DFT results

Formula & Case & Method & Volume [Å³ per atom] & observed \\
\hline
rock salt silver monochloride & -1% (001) biaxial strain & PET-OMat-S (machine-learned potential) & 21.9 & unstrained AgCl (Fm-3m): volume = 21.33 Å³/atom (diffraction) \\